tetragonal CoPd4 (I4/m), FM spin arrangement by DFT-PBEsol => a-axis length 6.039 Å, length of lattice vector c 3.806 Å, density ρ 11.59 g/cm^3, average nearest-neighbor distance 2.673 Å
Sn2TeO5 (P-421c) by SevenNet-0 (machine-learned potential) => formation energy from the elements -1.12 eV atom⁻¹
LaLuAsBi (R3m), on the lattice of LaLuSbBi by WC => DOS near EF (about ±0.2 eV) 0.161 states/eV per atom, average vF 5.062 10⁵ m/s
monoclinic C7H4Cl2O (P2_1) by HSE06+D3(BJ) => calculated energy gap 3.67 eV
cubic Rh7Zn (Fm-3m) by DFT-HSE06 => formation energy from the elements -0.14 eV atom⁻¹
scheelite LuVO4, uniaxial strain ε = +0.8% along [100] by PET-OMat-S (machine-learned potential) => mean atomic volume 11.6 Å³/atom; vs measured: unstrained LuVO4 (I41/amd): volume = 12.80 Å³/atom (298 K, diffraction)
triclinic Bi2SnTeSe4 (P1) by evGW0@r2SCAN => calculated lowest direct band-gap energy E_dir 1.505 eV
orthorhombic Sr3ZnO4 (Amm2) by GW (G0W0@r2SCAN) => strong-absorption onset (α = 10 μm⁻¹) 4.435 eV, reflectance R at λ = 589 nm 8.383 %, index of refraction at 589 nm 1.815, imaginary refractive index (589 nm) 0.000, index of refraction at 193 nm 2.104, imaginary refractive index (193 nm) 0.328
corundum-type Mg4Ta2O9 (P-3c1), +1% biaxial strain in the (11-20) plane by DFT-PBEsol => electron effective mass m* 1.18 m₀
hexagonal VCoSi (P-62m) by DFT-r2SCAN (remark: doubtful: it includes the strain energy of another functional's geometry) => formation energy from the elements -0.50 eV atom⁻¹
tetragonal Cs3H2F (I4/mmm) by DFT-HSE06 => strong-absorption onset (α = 10 μm⁻¹) 3.884 eV, reflectance R at λ = 589 nm 6.027 %, index of refraction at 589 nm 1.651, imaginary refractive index (589 nm) 0.000, index of refraction at 193 nm 1.478, imaginary refractive index (193 nm) 0.489
HfZrTi2Se8, sheet, +1% uniaxial strain in its plane, at right angles to a shortest lattice vector by TASK => ionization potential 5.70 eV
hexagonal Mg3GaN3 (P6_3/mmc) by DFT-PBEsol => density ρ 3.174 g/cm^3, average nearest-neighbor distance 1.925 Å, a-axis length 3.560 Å, length of lattice vector c 17.61 Å, Ga-site bond length averaged over the 2 nearest neighbours 1.760 Å
monoclinic Sn4Ge4SeSTe6 (Pm), (001) in-plane biaxial strain of -2% by DFT-HSE06 => calculated energy gap 0.26 eV
monoclinic BaZrTi2O7 (C2) by SCAN+rVV10 (remark: doubtful) => hole effective mass (harmonic mean over directions) 2.199 m₀
rhombohedral SnZn6S7 (R3m) by DFT-r2SCAN => formation energy from the elements -0.84 eV atom⁻¹
hexagonal Mg3PN3 (P6_3/mmc), pressure: 3 GPa by DFT-r2SCAN => a-axis length 3.483 Å, length of lattice vector c 16.78 Å, density ρ 2.748 g/cm^3, average nearest-neighbor distance 1.852 Å, minimum distance from N to its nearest neighbors 1.625 Å, longest N bond length in the first coordination shell 2.035 Å
orthorhombic HfZrSn2As2 (Ima2) by SevenNet-l3i5 (machine-learned potential) => incompressibility 111 GPa
Hf5AlC2 (P-6m2) by MVS => DOS near EF (about ±0.2 eV) 0.305 states/eV per atom
tetragonal MgNiGa (I4mm) by DFT-r2SCAN => mean atomic volume 14.4 Å³/atom
cubic CsNa2Bi (Fm-3m) by DFT-PBEsol (remark: doubtful) => isotropic Poisson ratio (VRH) 0.284, vt (polycrystal) 1.324 km s⁻¹, θD^el 136.3 K
cubic TiNbCo6 (Fm-3m) by DFT-HSE06 => DOS near EF (about ±0.2 eV) 0.217 states/eV per atom
rhombohedral Lu6MoO12 by DFT-PBEsol (remark: doubtful) => hole effective mass (harmonic mean over directions) 2.011 m₀
trigonal Si9C7 (P3m1) by r2SCAN+rVV10 => mean atomic volume 11.3 Å³/atom